At the PBE level, AcRbS2 (space group R-3m, #166) shows an enthalpy of formation of -1.89 eV/atom.

At the r2SCAN+U level, CoFr3O5 (space group Ima2, #46) shows an enthalpy of formation of -1.18 eV/atom.

At the PBE level, Fe3Mn (space group P63/mmc, #194) shows a volume per atom of 10.7 Å³ per atom.

According to r2SCAN, MoNaO6Si2 (space group C2/c, #15) has an enthalpy of formation of -2.57 eV/atom.

According to r2SCAN+U, Li2Ni3O8Ru (space group P-1, #2) has a mass per unit volume of 4.90 g cm⁻³ and a ΔE vs. competing phases of 87 meV per atom.

According to HSE06, Cl2ILa2 (space group C2/m, #12) has a calculated energy gap of 0.77 eV.

At the PBE level, I8N3Na9 (space group Immm, #71) shows a magnetic moment per atom of 0.00 μB/atom.

According to r2SCAN, MgCuAs (space group R3) has a volume per atom of 18.8 Å³ per atom. As measured, MgCuAs (P4/nmm) has a volume of 16.31 Å³/atom (diffraction).

At the r2SCAN+rVV10 level, Ca4Cl16Cs5Rb3 (space group P4mm, #99) shows an enthalpy of formation of -2.56 eV/atom.

According to r2SCAN+D4, F12N2Sb2Se3 (space group P1, #1) has a mass per unit volume of 4.02 g cm⁻³ and a ΔE vs. competing phases of 147 meV per atom.

According to r2SCAN+U, CsNiF3 (space group Pm-3m) has a volume per atom of 14.7 Å³ per atom. In the lab, CsNiF3 (P63/mmc) shows a volume of 17.60 Å³/atom (diffraction).

According to r2SCAN, Li3SbS4 (space group P3121) has an enthalpy of formation of -0.94 eV/atom.

According to HSE06, BaF6Zn2 (space group P63/mcm, #193) has a calculated energy gap of 7.12 eV.

According to PBE+U linear response, mean field, K2NiF4-type FeO4Sr2 (transition: Curie) has a Curie temperature TC in the mean-field approximation (linear-response method) of 731 K.

According to HSE06, elpasolite Cs2I6LaNa has a calculated energy gap of 4.22 eV.

At the r2SCAN level, CrGe2LiO6 (space group C2/c, #15) shows a maximum local moment m_max of 2.38 μB, a saturation magnetization of 0.00 T and an energy by which FM order is favored over the best competing order of -9 meV per magnetic atom. In experiments on CrGe2LiO6 (monoclinic pyroxene, low-temperature, P21/c), the ordered moment is 2.33 μB (powder, for Cr, neutron diffraction).

According to r2SCANh, F3MgTl (space group R-3, #148) has a magnetic moment per atom of 0.00 μB/atom.

According to r2SCAN, CsPdTl (space group P4/nmm) has a mass per unit volume of 7.03 g cm⁻³, a cohesive energy of 2.49 eV/atom and an electronic DOS g(EF) of 0.231 per eV per atom.

According to r2SCAN+rVV10, CsMnSe3Y (space group Cmcm, #63) has a mass per unit volume of 4.71 g cm⁻³, a ΔE vs. competing phases of -8 meV per atom and a cohesive energy of 4.48 eV/atom.

At the r2SCAN+rVV10 level, Ca(OH)2·2H2O (space group Cm) shows a volume per atom of 8.0 Å³ per atom.

According to r2SCAN+rVV10, PbFe2O4·H2O (space group Cm, #8) has a mass per unit volume of 5.43 g cm⁻³ and a cohesive energy of 4.57 eV/atom.

At the r2SCAN level, CoFe2Mn3 (space group P3m1, #156) shows an enthalpy of formation of 0.01 eV/atom.

At the r2SCAN+rVV10 level, VI2Br (space group C2/m) shows a vacuum level offset ΔE_vac between the two sides of an isolated layer of 0.00 eV.

At the PBE level, GeLi2MgO4 (space group Pmn21, #31) shows a magnetic moment per atom of 0.00 μB/atom.